First-principles data

Calculations on orthorhombic CuRhRuTa (space group Pmmm) with r2SCAN+rVV10 yield a heat of formation of -0.32 eV per atom.
With PET-OMat-S (machine-learned potential), we obtain for L10 PtV (+4.5% isotropic strain within the (100) plane) a lowest zone-centre optic mode frequency (negative when imaginary) of 122.9 cm^-1.
With r²SCAN, we obtain for rhombohedral In4HgSb4Se (space group R3m) (fixed HgIn4As4Se cell) (remark: without LO-TO splitting) a highest-frequency Γ mode without LO–TO splitting of 252 cm^-1.
With HISS, we obtain for B1 YN a calculated lowest direct band-gap energy E_dir of 2.100 eV. In experiments on YN (Fm-3m), the smallest direct gap is 1.45 eV (powder, optical absorption edge).
With r²SCAN, we obtain for cubic WBaF6 (space group Fm-3m) (uniaxially strained by +1% along [001]) a cell volume per atom of 23.8 Å^3/atom.
Calculations on hexagonal SnNi (space group P63/mmc) with OFR2 yield a cell volume per atom of 16.8 Å^3/atom. When SnNi (P63/mmc) is measured, the volume is 18.18 Å³/atom (diffraction).
With r²SCAN, we obtain for RbKBr2F2 (space group Cmcm) a volumetric mass density of 3.515 g cm⁻³, a mean NN distance of 2.513 Å, a lattice constant a of 5.585 Å, a lattice parameter b of 19.52 Å, a unit-cell parameter c of 5.588 Å and a mean K–neighbor distance (5 nearest neighbors) of 2.761 Å.
Calculations on orthorhombic Cd2Cu2KCsS4 (space group Cmm2) with BEEF-vdW yield a highest zone-center phonon frequency of the computed cell of 374.6 cm^-1.